1. MgCoO2 in Pmn21: DFT (PBE) (remark: not the ground state) largest atomic spin magnetic moment 2.358 μ_B
2. Li4SO in P4/mmm: PET-OMat-S+D3(BJ) (machine-learned potential) (remark: doubtful: the cell and its end members may not have kept one structure) energy relative to the composition-weighted average of Li$_{2}$O and Li$_{2}$S in their Fm$\bar{3}$m forms 119.4 meV per atom
3. L11 PtPd in R-3m, neutral Pd-on-Pt antisite, 32-atom cell, Pd-rich: PET-OMat-S (machine-learned potential) energy of formation -0.05 eV
4. β-Ge$_{3}$N$_{4}$ in #176, (0001) slab, 6.2 Å film: revPBE+D3(BJ) IP 5.94 eV
5. Pt$_{4}$TeS$_{3}$Se$_{4}$ in #156: DFT (PBEsol) a-axis lattice constant 7.430 Å, lattice constant c 4.982 Å
6. TiW$_{3}$Al$_{2}$C$_{2}$ in #156, (11$\bar{2}$0) slab, 7.5 Å film: DFT (PBEsol) vacuum work function 4.06 eV
7. Tl$_{2}$As$_{2}$TiS$_{6}$ in #147: MACE-MPA-0 (machine-learned potential) formation enthalpy -0.53 eV/atom
8. HfZrN2 in P-6m2: DFT (PBEsol) mean atomic volume 11.6 Å^3/atom
9. LaScO$_{3}$ in #194: DFT (PBEsol) a-axis lattice constant 3.738 Å, lattice constant c 12.22 Å, mass per unit volume 5.209 g/cm3, mean distance to the closest neighbouring atom 2.119 Å, minimum interatomic distance 2.014 Å; vs measured: LaScO3 (perovskite, Pnma): density = 5.786 g/cm³ (from unit-cell volume)
10. Y2InAlO6 in R3: SevenNet-0 (machine-learned potential) G$_{Hill}$ 61.52 GPa, polycrystalline Young's modulus (Hill) 158.9 GPa, elastic stiffness coefficient c$_{11}$ 265.0 GPa, elastic stiffness coefficient c$_{12}$ 135.2 GPa, elastic stiffness coefficient c$_{13}$ 74.78 GPa, elastic stiffness coefficient c$_{33}$ 138.2 GPa
11. AlBN$_{2}$ in #156, (11$\bar{2}$0) slab, 7.1 Å film: HSE06@PBE electron affinity (EA) 2.16 eV
12. InGaNAs in R3m: PET-MAD-S 1.6 (machine-learned potential) formation enthalpy -0.22 eV/atom
13. CoCuAl in F-43m: DFT (PBEsol) density of states within about 0.2 eV of the Fermi energy 0.878 states/eV per atom, avg. Fermi velocity v$_{F}$ 2.863 10⁵ m/s, largest atomic spin magnetic moment 0.000 μ_B, G$_{Hill}$ 10.64 GPa, polycrystalline Young's modulus (Hill) 31.10 GPa, elastic stiffness coefficient c$_{11}$ 146.1 GPa
14. W3MoS8 in Pmm2: r2SCAN+rVV10 a-axis lattice constant 3.174 Å, unit-cell parameter b 12.46 Å, lattice constant c 5.498 Å
15. Al$_{5}$P$_{3}$As$_{2}$ in #119, neutral Al on the P site (site 1 of 2), 50-atom cell: r2SCAN meta-GGA net spin magnetization integrated over the cell 2 μ_B, largest atomic spin magnetic moment 0.251 μ_B
16. Ni3Ga4 in C2/m: r2SCAN+rVV10 mean atomic volume 14.0 Å^3/atom; vs measured: Ni3Ga4 (Ia-3d): volume = 13.27 Å³/atom (diffraction)
17. HfTaNbC$_{3}$ in #44: DFT (PBE) density of states within about 0.2 eV of the Fermi energy 0.292 states/eV per atom
18. GeSb$_{2}$S$_{4}$ in #160, Br dopant on a S site (site 2 of 4), 1 in 16: rev-vdW-DF2 substitution energy E$_{sub}$ 0.20 eV
19. CuAu-ordered InGaSb2 in P-4m2, Cd substituting for In, 12.5% Cd: DFT (PBE) a-axis lattice constant 4.517 Å, lattice constant c 6.492 Å, average nearest-neighbor distance at the 4-coordinate dopant site 2.816 Å, ΔV$_{atom}$/V$_{atom}$ -0.328 %
20. ZnSiBi2 in R3m, (11-20) surface, 9.0 Å film: PBE+D4 vacuum work function 4.13 eV
21. MnSe, (001) slab, about 10 Å thick, with Fe for the outermost Mn: DFT-LDA (remark: doubtful) net magnetization 1.64 Bohr magnetons per atom
22. MgCd$_{2}$Zn$_{3}$O$_{6}$ in #157, (10$\bar{1}$0) slab, 15.3 Å film: DFT (PBE) IP 5.74 eV
23. B20 NiSi in #198, (001) slab, 8.9 Å film: r2SCAN+rVV10 (remark: doubtful: it includes the strain energy of another functional's geometry) surface energy γ 1.20 J/m²
24. PtCoOSe in #160, (11$\bar{2}$0) slab, 4.6 Å film: DFT (PBEsol) mean distance to the closest neighbouring atom 1.994 Å, film thickness t from the outermost nuclear positions 3.668 Å, minimum interatomic distance 1.845 Å